DFT results

Calculations on BiAgAsI (Pm, #6) (at 1.5 GPa) with rSCAN yield a N(E) within ~0.2 eV of E$_F$ of 0.251 states/eV per atom. Experiment gives InN (F-43m) a highest zone-centre phonon of 457 cm⁻¹ (film, Raman scattering). Calculations on wurtzite InN (P6$_3$mc, #186) with PW91 (remark: without LO-TO splitting) yield a highest Γ-point phonon frequency of 541 cm^-1. Calculations on VLi$_8$O$_6$ (R-3, #148) (+2.25% biaxial strain in the (0001) plane, other dimensions held) with DFT (PBEsol) yield a largest local magnetic moment (spin contribution) of 0.812 μ_B, an energy difference ΔE with respect to the unstrained lattice of 6.482 meV per atom and a mean in-plane stress σ$_∥$ (positive = tensile) of 5.479 GPa. With WC, we obtain for cubic AlF$_3$ (+1% biaxial strain in the (001) plane) an energy difference ΔE with respect to the unstrained lattice of 2.434 meV per atom and a mean in-plane stress σ$_∥$ (positive = tensile) of 3.144 GPa. With DFT (PBE), we obtain for GaFe$_2$O$_4$ (Imma, #74) (-2.4% biaxial strain in the (001) plane) a calculated VBM–CBM gap of 0.0 eV. With PET-OMAD-S (machine-learned potential), we obtain for ordered Al$_{0.75}$In$_{0.25}$P (P-43m, #215) (+0.5% uniaxial strain along [001]) (remark: without LO-TO splitting) a highest Γ-point phonon frequency of 420 cm^-1. Calculations on KLaTi2O6 (Amm2) with DFT (PBE) yield a unit-cell edge length a of 7.860 Å, a lattice constant b of 5.586 Å, a cell length c of 5.606 Å, a density of 4.988 g/cc and an average nearest-neighbor distance of 2.066 Å. Calculations on SnZnSSe (R3m) with DFT-LDA (remark: doubtful: the gap is so narrow that the bands may be inverted) yield a m$_e$* of 0.34 m0. Calculations on ordered Cd$_{0.5}$Zn$_{0.5}$F$_2$ (Cmmm, #65) (at 6 GPa) with DFT (PBE) yield a calculated VBM–CBM gap of 3.1 eV. Calculations on AlAuO$_2$ (P4/mmm, #123) with PBE+D3(BJ) (remark: doubtful) yield a N(E) within ~0.2 eV of E$_F$ of 0.305 states/eV per atom. With SevenNet-l3i5 (machine-learned potential), we obtain for TaSiC$_2$ (P6$_3$mc, #186) (remark: without LO-TO splitting) a highest Γ-point phonon frequency of 742 cm^-1. With revPBE, we obtain for HfSr$_2$GeO$_6$ (Fm-3m, #225) a heat of formation of -2.7 eV atom⁻¹. With DFT (PBEsol), we obtain for CuGaSe2 (P4/mmm) a N(E) within ~0.2 eV of E$_F$ of 0.401 states/eV per atom, a mean Fermi speed of 7.590 10⁵ m/s and an energy difference ΔE with respect to the I-42d phase of 201.7 meV per atom. With PBE0@PBE, we obtain for a 2D sheet of Bi$_2$Te$_3$ (+1% biaxial strain in its plane) a calculated VBM–CBM gap of 1.9 eV. Calculations on SnIn$_2$CdO$_6$ (P-6m2, #187) with r2SCAN meta-GGA yield an average volume per atom of 14 Å^3/atom. Calculations on ordered Mg$_{0.25}$Zn$_{0.75}$O (P3m1, #156) (-3% biaxial strain in the (0001) plane) with DFT (PBE) yield a m$_e$* of 0.21 m0. Calculations on AlGa$_2$As$_3$ (Imm2, #44) with DFT (PBEsol) yield an average volume per atom of 23 Å^3/atom. Calculations on Mo$_2$WS$_6$ (P3m1, #156) (-1% uniaxial strain along [11-20]) with PBE+D3(BJ) yield an average transverse strain of 0.213 %. With DFT (PBE), we obtain for BaMg2Bi2 (P-3m1) (+3% biaxial strain in the (0001) plane, other dimensions held) a softest optical mode frequency at q = 0 (negative if unstable) of 45.76 cm^-1. Calculations on NbSbBr (R3m, #160) (on the lattice of NbSbCl) with optB88-vdW yield a calculated VBM–CBM gap of 0.0 eV. Calculations on ScGaN2 (R-3m) with optB88-vdW yield an average volume per atom of 11 Å^3/atom. Calculations on MoSi2-type Au$_2$Al with revPBE yield an average volume per atom of 17 Å^3/atom. In the lab, Ni (Fm-3m) shows a saturation moment per atom of 0.6 μB (bulk value). Calculations on Ni (Fm-3m, #225) with DFT-LDA (remark: doubtful) yield a magnetic moment of 0.5 μ_B/atom. With DFT (PBEsol), we obtain for CSi$_7$ (P3m1, #156) an average volume per atom of 17 Å^3/atom.